Simulation summary

We ran r²SCAN on orthorhombic Mo1 Ti1 Zr1 (space group Imma) and found that its unscreened Drude plasma frequency ħω_p is 3.80 eV, its smallest eigenvalue of the unscreened plasma frequency tensor is 3.17 eV, its lowest plasmon frequency is 10.39 eV, its solar-weighted absorptance of an optically thick sample is 36 %, its luminous transmittance T_lum for a 10 nm thin film is 12 % and its width of the energy range where the principal components of Re ε differ in sign is 0.00 eV.

We ran r²SCAN on hexagonal Al2 Si2 Sr1 (space group P63/mmc) and found that its plasma frequency is 1.21 eV, its Fermi velocity vF (rms) is 3.28 ×10⁵ m/s, its ρλ is 120 ×10⁻¹⁶ Ω m², its smallest principal plasma frequency is 1.20 eV, its largest intraband plasma frequency is 1.24 eV and its figure of merit ρλ along the optimal transport axis is 106 ×10⁻¹⁶ Ω m².

We ran r2SCAN+rVV10 on the Mössbauer hyperfine parameters of 119Sn in monoclinic Ag1 As1 Sn1 Te3 (space group P21/m) and found that its isomer shift (IS) at the Sn site relative to CaSnO3 or SnO2 is 3.45 mm/s, its QS(Sn) is -0.62 mm/s, its electric field gradient Vzz at Sn is 7.52 ×10²¹ V/m² and its (Vxx − Vyy)/Vzz at the Sn site is 0.07.

When orthorhombic Br5 Cu1 Hg1 Rb2 (space group Cmc21) is calculated with r2SCAN+rVV10, the E_hull is 21 meV per atom, the atomisation energy per atom is 2.69 eV per atom, the ρ is 4.90 g cm⁻³ and the formation enthalpy with spin-orbit coupling is -1.139 eV per atom.

When tetragonal Br2 Eu1 F2 Sr1 (space group P4mm) is calculated with r2SCAN+rVV10, the spin splitting between the valence band edges is 4.17 eV and the absolute difference between majority- and minority-spin CBM energies is 0.18 eV.

When NaBrO4·H2O (space group C2/c) is calculated with r²SCAN, the C46 is 1.1 GPa.

When SrAu2(SO4)4 (space group Fddd) is calculated with r²SCAN, the mean Bader effective charge QB of Sr is 1.78 e, the mean Bader effective charge QB of Au is 1.32 e, the mean Bader effective charge QB of S is 4.05 e and the mean Bader effective charge QB of O is -1.29 e.

When rhombohedral Cu1 Pd8 Y3 (space group R3m) is calculated with r²SCAN, the Im ε_inter at ħω = 3 eV is 12 and the Im ε_inter at ħω = 5 eV is 7.1.

We ran r²SCAN on monoclinic B5 H2 Li1 O9 (space group P21/c) and found that its average volume per atom is 10.0 Å³/atom. Measurements on it find a volume of 10.04 Å³/atom (diffraction).

We ran r²SCAN on cubic Al1 Cr6 Si1 (space group Pm-3) and found that its maximum sphere-projected spin moment is 1.82 μB.

When full-Heusler Rh2HfAl is calculated with r²SCAN, the absorption cross section per particle volume (C_abs/V) for a small sphere immersed in water, 400 to 700 nm is 13 μm²/μm³ and the absorption cross section per particle volume (C_abs/V) for a small sphere immersed in water, 700 to 1350 nm is 6.5 μm²/μm³.

We ran r2SCAN+U on triclinic Cr1 F6 In2 (space group P-1) and found that its incompressibility is 50 GPa.